{"compound": "YZn₂SbO₆", "space_group": "#146", "method": "r2SCAN meta-GGA", "me* [m_e]": 0.33}
{"compound": "LiCrSnSe₄", "space_group": "#10", "method": "r2SCAN+rVV10", "me* [m_e]": 0.59}
{"compound": "MgMnSeS", "space_group": "#25", "method": "r2SCAN meta-GGA", "me* [m_e]": 0.79}
{"compound": "Lu2MgSe4", "space_group": "Fd-3m", "method": "r2SCAN+rVV10", "me* [m_e]": 0.40}
{"compound": "SnWO₄ (tin(II) tungstate)", "space_group": "#52", "method": "r2SCAN+rVV10", "me* [m_e]": 1.87}
{"compound": "Sn₂TeI₂", "space_group": "#166", "method": "r2SCAN meta-GGA", "me* [m_e]": 0.30}
{"compound": "Si₃P₂", "space_group": "#74", "system": "carriers: both", "method": "HSE06 with spin-orbit coupling where it matters", "me* [m_e]": 0.32}
{"compound": "rock-salt gallium mononitride", "space_group": "#225", "method": "r2SCAN meta-GGA", "me* [m_e]": 0.25, "lab value": "GaN (phase not stated): electron mass = 0.2 m_e (weighted average over directions)"}
{"compound": "BaCd₂As₂", "space_group": "#164", "method": "r2SCAN+rVV10", "me* [m_e]": 0.13}
{"compound": "Ca3Al2As4", "space_group": "C2/c", "method": "r2SCAN+rVV10", "me* [m_e]": 0.93}
{"compound": "Cs2O2", "space_group": "Immm", "method": "r2SCAN meta-GGA", "me* [m_e]": 0.66}
{"compound": "CdI", "space_group": "#164", "method": "r2SCAN meta-GGA", "me* [m_e]": 0.24}
{"compound": "Li₄Sr₃Si₂N₆", "space_group": "#12", "method": "r2SCAN meta-GGA", "me* [m_e]": 0.75}
{"compound": "ordered ZrNI₀.₅Cl₀.₅", "space_group": "#166", "method": "r2SCAN+rVV10", "me* [m_e]": 0.84}
{"compound": "AcGaO3", "space_group": "Pm-3m", "system": "carriers: electrons", "method": "HSE06 with spin-orbit coupling where it matters", "me* [m_e]": 0.28}
{"compound": "AgScSe2", "space_group": "R-3m", "method": "r2SCAN meta-GGA", "me* [m_e]": 1.24}
{"compound": "CuI", "space_group": "P3m1", "method": "r2SCAN+D4", "me* [m_e]": 0.26, "lab value": "CuI (F-43m): electron mass = 0.3 m_e (quoted handbook value)"}
{"compound": "TeO₂ (tellurium(IV) oxide)", "space_group": "#14", "method": "r2SCAN meta-GGA", "me* [m_e]": 0.73}
{"compound": "HgPSe₂S", "space_group": "#2", "method": "r2SCAN meta-GGA", "me* [m_e]": 0.35}
{"compound": "sulvanite-type Cu3TaS4", "space_group": "P-43m", "method": "r2SCAN meta-GGA", "me* [m_e]": 1.26}
{"compound": "LuYS₃", "space_group": "#44", "method": "r2SCAN+rVV10", "me* [m_e]": 0.46}
{"compound": "KSbO₂", "space_group": "#15", "method": "r2SCAN meta-GGA", "me* [m_e]": 0.65}
{"compound": "FeInN₂", "space_group": "#33", "method": "r2SCAN meta-GGA", "me* [m_e]": 0.72}
{"compound": "PbGeO₃ (lead metagermanate)", "space_group": "#148", "method": "r2SCAN meta-GGA", "me* [m_e]": 0.93}